Calculated properties

crystal	symmetry	system	theory	remark	result	observed
rhombohedral Cr<sub>2</sub>Te<sub>3</sub>	R-3, No. 148	-	PBE	-	density of states within about 0.2 eV of the Fermi level 0.290 states/eV per atom; spin polarisation near the Fermi level 82.14 %; largest spin moment on one atom 3.173 μB	Cr2Te3 (P-31c): ordered moment 2.78 μB (for Cr, the largest of three Cr sites, by neutron scattering, on a single crystal)
orthorhombic ordered Ta<sub>0.5</sub>Nb<sub>0.5</sub>N	Pmc2<sub>1</sub>, No. 26	-	PBE	-	density of states within about 0.2 eV of the Fermi level 0.295 states/eV per atom	-
GeSi4C4Sn	P3m1	+2% biaxial strain in the (10-10) plane	LDA	-	density of states within about 0.2 eV of the Fermi level 0.120 states/eV per atom	-
tetragonal MgSc<sub>2</sub>Ga<sub>2</sub>	P4/mbm, No. 127	+1% biaxial strain parallel to (001)	LDA	-	density of states within about 0.2 eV of the Fermi level 0.732 states/eV per atom	-
HfTiNb2C2N2	P3m1	+1% uniaxial strain along [11-20]	MS2	-	density of states within about 0.2 eV of the Fermi level 0.217 states/eV per atom	-
AgSiF6	No. 2	-	PBE	-	density of states within about 0.2 eV of the Fermi level 0.667 states/eV per atom	-
RuO2	P42/mnm	+1% uniaxial strain along [001], other dimensions held	PW91	-	density of states within about 0.2 eV of the Fermi level 0.582 states/eV per atom; energy relative to the unstrained cell 1.561 meV/atom; uniaxial stress, positive in tension 5.212 GPa	-
trigonal TaWC	P3m1, No. 156	-	LDA	-	density of states within about 0.2 eV of the Fermi level 0.329 states/eV per atom; mean Fermi velocity 6.716 10⁵ m/s	-
rhombohedral YSbTeSe	R3m, No. 160	-	LDA	-	density of states within about 0.2 eV of the Fermi level 0.477 states/eV per atom; mean Fermi velocity 4.562 10⁵ m/s	-
cubic InFeO<sub>3</sub>	Pm-3m, No. 221	with the lattice vectors of LaFeO<sub>3</sub>	PBE+U	-	density of states within about 0.2 eV of the Fermi level 0.263 states/eV per atom; spin polarisation near the Fermi level 37.30 %; largest spin moment on one atom 4.062 μB	-
ZrSi2CGe2	P3m1	-	PBE	-	density of states within about 0.2 eV of the Fermi level 0.464 states/eV per atom	-
ReSSe	-	sheet, with the lattice vectors of VSSe	PBE	-	density of states within about 0.2 eV of the Fermi level 0.362 states/eV per atom	-
PtSi	P213	-	PBE	-	density of states within about 0.2 eV of the Fermi level 0.234 states/eV per atom	-
hexagonal InMnO<sub>3</sub>	P6<sub>3</sub>/mmc, No. 194	-1.6% biaxial strain parallel to (0001)	TPSS	not the ground state	density of states within about 0.2 eV of the Fermi level 0.161 states/eV per atom; spin polarisation near the Fermi level -7.03 %; largest spin moment on one atom 3.385 μB	unstrained InMnO3 (hexagonal manganite, P63cm): ordered moment 3.25 μB (for Mn, 1.5 K, neutron powder diffraction)
GeSc2Se2Te2	R3m	-	r²SCAN	-	density of states within about 0.2 eV of the Fermi level 0.194 states/eV per atom	-
trigonal InAgOTe	P3m1, No. 156	-	RPBE	-	density of states within about 0.2 eV of the Fermi level 0.444 states/eV per atom; mean Fermi velocity 4.443 10⁵ m/s	-
Zr<sub>2</sub>WHfSe<sub>8</sub>	-	sheet	PBE	doubtful: the average over energy may be far from the value at the Fermi level itself, and can even change the other way	density of states within about 0.2 eV of the Fermi level 0.526 states/eV per atom	-
tetragonal TaNbCN	P4/mmm, No. 123	-	PBEsol	-	density of states within about 0.2 eV of the Fermi level 0.404 states/eV per atom; mean Fermi velocity 8.591 10⁵ m/s	-
MgIn3	Pm-3m	-	r2SCAN+D3(BJ)	-	density of states within about 0.2 eV of the Fermi level 0.350 states/eV per atom	-
tetragonal PbCdS<sub>2</sub>	P4/mmm, No. 123	with the lattice vectors of PbCdSe<sub>2</sub>	PBEsol	-	density of states within about 0.2 eV of the Fermi level 0.139 states/eV per atom	-
orthorhombic CoPt<sub>2</sub>Ni	Cmmm, No. 65	+1% biaxial strain parallel to (010)	PBEsol	-	density of states within about 0.2 eV of the Fermi level 1.226 states/eV per atom; mean Fermi velocity 3.013 10⁵ m/s; spin polarisation near the Fermi level -62.76 %; largest spin moment on one atom 1.996 μB; energy relative to the unstrained cell 2.401 meV/atom; mean in-plane stress, positive in tension 3.306 GPa	-
tetragonal Ca<sub>2</sub>SnPbO<sub>6</sub>	P4/mmm, No. 123	-	TPSS	doubtful	density of states within about 0.2 eV of the Fermi level 0.014 states/eV per atom	-
HfCoNiSi2	I-4m2	-2.4% biaxial strain in the (001) plane	WC	-	density of states within about 0.2 eV of the Fermi level 0.677 states/eV per atom	-
tetragonal La<sub>2</sub>FeScO<sub>6</sub>	P4/mmm, No. 123	with the lattice vectors of La<sub>2</sub>FeAlO<sub>6</sub>	r²SCAN	-	density of states within about 0.2 eV of the Fermi level 0.257 states/eV per atom; spin polarisation near the Fermi level -76.57 %; largest spin moment on one atom 1.917 μB	-
B31 NiSi	-	+1.6% biaxial strain parallel to (001)	LDA	-	density of states within about 0.2 eV of the Fermi level 0.243 states/eV per atom	-
NbS2	P-3m1	-	MS2	-	density of states within about 0.2 eV of the Fermi level 0.528 states/eV per atom; mean Fermi velocity 4.945 10⁵ m/s	-
monoclinic SbGaSe<sub>2</sub>Te	Cm, No. 8	+2% biaxial strain parallel to (100)	r2SCAN+D3(BJ)	doubtful	density of states within about 0.2 eV of the Fermi level 0.107 states/eV per atom	-
orthorhombic ordered Sr<sub>1.5</sub>Ca<sub>1.5</sub>AuHg	Amm2, No. 38	biaxially strained by +2% in the (001) plane, cell otherwise fixed	PBEsol	doubtful	density of states within about 0.2 eV of the Fermi level 0.570 states/eV per atom	-
tetragonal VWGe<sub>2</sub>Si<sub>2</sub>	P4/mmm, No. 123	biaxially strained by +2% in the (001) plane, cell otherwise fixed	r²SCAN	-	density of states within about 0.2 eV of the Fermi level 0.340 states/eV per atom; energy relative to the unstrained cell 14.24 meV/atom; mean in-plane stress, positive in tension 8.101 GPa	-
VNCl	Cmmm	at 2 GPa	r2SCAN+D3(BJ)-ATM	-	density of states within about 0.2 eV of the Fermi level 0.193 states/eV per atom; spin polarisation near the Fermi level 43.90 %; largest spin moment on one atom 0.980 μB	-
monoclinic HgPBr	Cm, No. 8	+1.5% biaxial strain parallel to (001)	LDA	-	density of states within about 0.2 eV of the Fermi level 0.123 states/eV per atom; energy relative to the unstrained cell 4.460 meV/atom; mean in-plane stress, positive in tension 1.967 GPa	-
monoclinic TiTa<sub>2</sub>NbC<sub>4</sub>	P2/m, No. 10	-	LDA	-	density of states within about 0.2 eV of the Fermi level 0.329 states/eV per atom	-